Calculations on pyrite-type NiS2 (Pa-3) with DFT-PBE yield a bulk modulus of 95 GPa. Experiment gives it a bulk modulus of 109 GPa (vaesite, linear P-V fit to 4 GPa, static compression).
With B3LYP, we obtain for zircon dysprosium vanadate a bulk modulus of 134 GPa. Experiment gives it a bulk modulus of 140 GPa (from the elastic constants).
Calculations on α-arsenic tritelluride with PBE, Reuss's bound, as under hydrostatic pressure yield a bulk modulus of 10 GPa. When As2Te3 (C2/m) is measured, the bulk modulus is 24 GPa (powder, high-pressure X-ray diffraction).
With AM05, Reuss's bound, as under hydrostatic pressure, we obtain for tetragonal thallium indium diselenide a bulk modulus of 24 GPa.
With r2SCAN+rVV10, we obtain for Fe₄O₅ (Cmcm, orthorhombic) a bulk modulus of 212 GPa. When it is measured, the bulk modulus is 185.7 GPa (high-pressure Fe4O5, X-ray diffraction under compression).
With r2SCAN0, we obtain for zircon-type thulium orthophosphate a bulk modulus of 171 GPa. Measurements on it find a bulk modulus of 135 GPa (zircon, high-pressure powder XRD).
With revPBE, we obtain for olivine-type beryllium aluminum oxide a bulk modulus of 204 GPa. When BeAl2O4 (Pnma) is measured, the bulk modulus is 240 GPa (chrysoberyl, single crystal, 298 K, adiabatic).
With optB86b-vdW, we obtain for chalcopyrite copper indium telluride a bulk modulus of 46 GPa. As measured, CuInTe2 (I-42d) has a bulk modulus of 45 GPa (at room temperature).
Calculations on hausmannite (trimanganese tetraoxide) with PBEsol, Reuss's bound at 300 K, on the crystal relaxed again in that yield a bulk modulus of 123 GPa. As measured, it has a bulk modulus of 137 GPa (hausmannite, powder, isothermal, K' assumed 4, diamond anvil cell XRD).
With r2SCAN, Reuss's bound at 300 K, we obtain for zinc-blende gallium(III) arsenide (F4̄3m, cubic) a bulk modulus of 70 GPa. In the lab, it shows a bulk modulus of 75 GPa (cubic).
With DFT-PBE, we obtain for CuAl2-type Zr₂Ni a bulk modulus of 120 GPa. Measurements on it find a bulk modulus of 119 GPa (CuAl2 (C16) type, extrapolated to 0 K).
With BLYP, we obtain for L12 scandium trialuminide a bulk modulus of 75 GPa. Measurements on ScAl3 (Pm-3m) find a bulk modulus of 99 GPa (L1_2, 298 K).